Calculated properties

Task: estimate the vdW-DF2 result for rhombohedral Sb<sub>2</sub>Te<sub>3</sub> ([1-100]–[11-20] shear strain: +1.2%).
Answer: E<sub>strain</sub> 0.357 meV atom⁻¹ and τ 0.250 GPa

Q: What does MACE-MPA-0+D3(BJ) (machine-learned potential) give for Mg2Zn3CdO6 (space group P1)?
A: The cell volume per atom is 12.7 Å³ per atom.

Q: What does PET-OMat-S+D3(BJ) (machine-learned potential) give for ZrSn2S5Se (space group P3m1) (remark: without LO-TO splitting)?
A: The top zone-centre optical mode is 350 cm⁻¹.

Q: What does HISS give for zeta′-Au<sub>5</sub>Sn (+1.5% strain applied along the [0001] axis)?
A: The calculated energy gap is 0.00 eV.
Experiment gives unstrained Au5Sn (R32) a band gap of 0 eV (a metal, no gap).

Task: estimate the HISS result for YNbO<sub>4</sub> (space group P2/c) (-1.2% strain applied along the [100] axis).
Answer: lowest optical phonon frequency at Γ (imaginary shown as negative) 140.7 cm⁻¹

Task: estimate the PBEsol+DMFT result for NiPt3Co4 (space group C222).
Answer: largest long-lived d-shell local moment in the paramagnetic state 1.486 Bohr magnetons, largest unscreened (instantaneous) d-shell local moment 1.857 Bohr magnetons and QP mass enhancement 3.275

Task: estimate the HSE06+BSE result for α-MgH<sub>2</sub> (external pressure of 4.5 GPa).
Answer: binding energy of the lowest zero-momentum exciton 0.573 eV, energy of the lowest optically active exciton 5.647 eV and n<sub>BSE</sub>(589 nm) 2.206
Experimentally, MgH2 (alpha, rutile type, P42/mnm) at ambient pressure has a refractive index of 1.96 (at 589.3 nm, along c, optical measurement).

Q: What does DFT-r2SCAN give for AgSO4 (space group P-1) (+1.5% biaxial strain in the (010) plane)?
A: The longest S bond length in the first coordination shell is 1.494 Å and the out-of-plane strain normal to (010) is -1.497 %.

Q: What does DFT (LDA) give for In<sub>4</sub>I<sub>2</sub>BrCl (space group Cm) (remark: doubtful: it includes the strain energy of another functional's geometry)?
A: The ΔE<sub>f</sub> is -0.67 eV atom⁻¹.

Task: estimate the DFT-r2SCAN result for RbInO<sub>2</sub> (space group R3m).
Answer: ΔE<sub>f</sub> -1.74 eV atom⁻¹

Task: estimate the DFT-HSE06 result for CaZn<sub>4</sub>Si<sub>3</sub> (space group P4/mmm) (remark: doubtful: it includes the strain energy of another functional's geometry).
Answer: ΔE<sub>f</sub> -0.13 eV atom⁻¹

Q: What does DFT-r2SCAN give for BaAg<sub>2</sub>GeSSe<sub>3</sub> (space group P1) (-2% strain applied along the [100] axis)?
A: The lowest optical phonon frequency at Γ (imaginary shown as negative) is 35.64 cm⁻¹.

Q: What does GW (G0W0 from r2SCAN) give for Hf3ZrN4Se2 (space group Cm)?
A: The calculated energy gap is 1.25 eV.

Q: What does PET-OMAD-S (machine-learned potential) give for PdCu<sub>4</sub>As (space group F-43m) (remark: without LO-TO splitting)?
A: The top zone-centre optical mode is 358 cm⁻¹.

Task: estimate the LAK result for Sc<sub>2</sub>IrGa (space group Fm-3m).
Answer: D(E) averaged from about 0.2 eV below to about 0.2 eV above E<sub>F</sub> 0.410 states/eV per atom and Fermi velocity averaged over the Fermi surface 5.162 10⁵ m/s

Task: estimate the DFT-r2SCAN result for CoPt2NiSi2 (space group R3m) (+1.5% biaxial strain in the (0001) plane).
Answer: lowest optical phonon frequency at Γ (imaginary shown as negative) 100.7 cm⁻¹

Task: estimate the DFT-HSE06 result for C<sub>3</sub>Si<sub>7</sub> (space group I-4m2).
Answer: cell volume per atom 14.5 Å³ per atom

Q: What does PET-OMat-S (machine-learned potential) give for CaSnAs<sub>2</sub> (space group I-42d)?
A: The ΔE<sub>f</sub> is -0.48 eV atom⁻¹.

Q: What does HISS give for CdSe (space group Cmc2<sub>1</sub>)?
A: The cell volume per atom is 28.5 Å³ per atom.
Experimentally, CdSe (P63mc) has a volume of 28.05 Å³/atom (diffraction).

Task: estimate the DFT-HSE06 result for TaVSi<sub>4</sub> (space group Cm).
Answer: calculated energy gap 0.00 eV

Task: estimate the SOGGA result for KRbLaYTe<sub>4</sub> (space group P2/m) (+1.6% (001) biaxial strain).
Answer: calculated energy gap 1.37 eV

Q: What does HISS give for ZrPdP (space group P-62m)?
A: The calculated energy gap is 0.00 eV.

Task: estimate the LMBJ result for Be2ZnSe2Te (space group I-4m2).
Answer: hole effective mass (harmonic mean over directions) 0.395 m0

Task: estimate the r2SCAN+D4 result for Cs4HCl2Br (space group P2/m).
Answer: lowest optical phonon frequency at Γ (imaginary shown as negative) 25.23 cm⁻¹, average high-frequency dielectric constant 2.457 and isotropically averaged refractive index n(λ → ∞) 1.568